Computed values

MS2 gives VKSe₂ [P6₃/mmc] a calculated band gap of 0.3 eV.
HSE predicts that Zn₂HgSnS₄ [I-42m] (-2% biaxial strain in the (001) plane) has a calculated band gap of 1.9 eV.
r²SCAN predicts that Al₄Au₂PtPdCa₂ [Amm2] has a calculated band gap of 0.0 eV.
In the lab, SnO2 (Pbcn) shows a band gap of 3.74 eV (film, optical transmission). optB88-vdW gives scrutinyite-type SnO₂ (-4.5% biaxial strain in the (100) plane) a calculated band gap of 1.3 eV.